First-principles data

CdVBiO6 (#2) / PBEsol / atomic volume 13.3 Å³ per atom
ordered In0.5GaAl0.5S3 (#146) / PET-MAD-S 1.6 (machine-learned potential) / atomic volume 18.9 Å³ per atom
ordered Hf0.25Ti0.75O2 (#111), same cell size and shape as HfZr3O8 / HSE06 / calculated lowest direct bandgap 3.566 eV
W2Al (P42/mnm) / PBEsol / average DOS within approximately ±0.4 eV of the Fermi level 0.529 states/eV per atom
Mn2CuSi4 (#63) / PBE / a 3.233 Å / b-axis length 27.55 Å / lattice parameter c 3.763 Å
TiW3CN3 (#156) / WC / average DOS within approximately ±0.2 eV of the Fermi level 0.520 states/eV per atom / largest atomic spin magnetic moment 0.044 μB / spin polarisation in the vicinity of the Fermi level -9.08 %
InGa3Te2Se2 (P3m1), -2.4% biaxial strain in the (0001) plane, other dimensions held / PBE+D3(BJ) (remark: without LO-TO splitting) / highest-frequency Γ mode without LO–TO splitting 300 cm^-1
ordered Ga0.5Al0.5As0.5Sb0.5 (#156) / PET-OMAD-S (machine-learned potential) / elastic constant C44 24.56 GPa / Poisson's ratio (Voigt–Reuss–Hill average) 0.276 / Vickers hardness (empirical model) 4.314 GPa / v_L (polycrystal) 4.431 km/s / S-wave velocity of the polycrystalline material 2.465 km/s / Debye temperature from elastic constants 276.2 K
brookite TiO2 (#61), biaxial ε_∥ = -1.5%, (100) plane / SevenNet-0 (machine-learned potential) / minimum optical phonon frequency ω_min at the Γ point (imaginary modes negative) 105.7 cm^-1
zinc-blende GaAs (F-43m) / HSE06 / calculated lowest direct bandgap 1.011 eV; vs measured: band gap 1.35 eV (direct)
K2PdC2 (P-3m1) / MACE-MPA-0 (machine-learned potential) / atomic volume 24.3 Å³ per atom
Zr3Sn (#225), +4.5% uniaxial deformation along [111] / SevenNet-0 (machine-learned potential) (remark: without LO-TO splitting) / highest-frequency Γ mode without LO–TO splitting 155 cm^-1
TiNiSi4 (#22), at p = 10 GPa / PBEsol / atomic volume 12.3 Å³ per atom
zinc-blende CdSe / PBE+D3(BJ) / atomic volume 28.9 Å³ per atom; vs measured: CdSe (P63mc): volume 28.05 Å³/atom (diffraction)
WTiCGe (#160) / r²SCAN / calculated band-gap energy 0.00 eV
Na5VF9 (#26) / PBE+U / net spin moment 0.07 μB per atom